Computed values

Crystal  Space group  Case  Functional  Remark  Result  experiment
YScN2  Pmmn  -  r2SCAN  -  orientationally averaged effective hole mass (harmonic average) 0.369 mₑ  -
CuAg3Si2Se6  P1  -  PET-OMat-S (machine-learned potential)  -  S-wave velocity of the polycrystalline material 1.785 km s⁻¹; elastic Debye temperature θ_D 206.1 K  -
Mg3GeN  Pm-3m  -  HSEsol  -  calculated band gap 0.00 eV  -
InGaS2Se  Cm  -  HSE06  -  calculated minimum direct band gap 1.457 eV  -
magnesium indium selenide  I-42m  -  r2SCAN  without LO-TO splitting  ω_max(Γ) 282 cm⁻¹  -
CsCaBr2Cl  Cmmm  -  MACE-MPA-0+D3(BJ) (machine-learned potential)  -  incompressibility 22 GPa  -
gallium sesquisulfide  Pbcn  -  HSE06  -  calculated band gap 1.58 eV  Ga2S3 (Cc): band gap = 3.2 eV
FeSbS  P21/c  -  PET-OMAD-S (machine-learned potential)  -  mean atomic volume 16.0 A^3/atom  volume = 16.63 Å³/atom (diffraction)
ordered In0.8Ga0.2P0.2Sb0.8  R3m  -  PET-OMAD-S (machine-learned potential)  -  incompressibility 45 GPa  -
InAsO2  R-3m  -  PBEsol  -  formation energy per atom -1.09 eV/atom  -
K2Zn2PAs  P-6m2  -  r2SCAN  -  formation energy per atom -0.59 eV/atom  -
ordered HfS1.25Te0.75  Pm  -  r2SCAN+D3(BJ)  -  calculated band gap 0.00 eV  -
Ga2AlB3N2P4  Cm  +0.75% biaxial strain in the (001) plane  HSE06  -  calculated minimum direct band gap 1.061 eV; elastic strain energy 1.353 meV atom⁻¹; mean biaxial stress (tension positive) 2.187 GPa  -
Al3N2As  P63mc  -  r2SCAN  -  mean atomic volume 13.8 A^3/atom  -
BaCa2Sr3F6  C2/m  -  PBEsol  -  polycrystalline longitudinal sound velocity 4.244 km s⁻¹; S-wave velocity of the polycrystalline material 2.175 km s⁻¹; elastic Debye temperature θ_D 252.9 K  -
ScNi4In  Cmmm  -  r2SCAN  -  mean atomic volume 14.3 A^3/atom  -
Nb3MoRu2  Cmmm  -0.75% biaxial strain in the (001) plane  PET-MAD-S 1.6 (machine-learned potential)  without LO-TO splitting  ω_max(Γ) 233 cm⁻¹  -
ZrTiPd  P4/nmm  -1.6% biaxial strain in the (001) plane  PBEsol  -  frequency of the lowest Γ-point optical mode (negative values denote imaginary frequencies) 84.42 cm⁻¹  -
NbWV2Si4  Pmm2  -  HISS  -  calculated band gap 0.00 eV  -
Cu2ZnSnSe4  I-42m  -1.6% uniaxial strain along [110]  PBEsol  without LO-TO splitting  ω_max(Γ) 225 cm⁻¹  unstrained Cu2ZnSnSe4 (I-4): highest zone-centre phonon = 236 cm⁻¹ (powder, Raman)
In4Ga3As7  R3m  -  r2SCAN  without LO-TO splitting  ω_max(Γ) 267 cm⁻¹  -
sodium ozonide  P21  -1% uniaxial strain along [001]  OFR2  -  calculated band gap 0.00 eV  -
Ba3Fe2PbO9  P-3m1  -  PET-OMat-S (machine-learned potential)  not the ground state  frequency of the lowest Γ-point optical mode (negative values denote imaginary frequencies) 94.38 cm⁻¹  -
TaWRu4Ir2  C2/m  -  rVV10  -  mean atomic volume 15.1 A^3/atom  -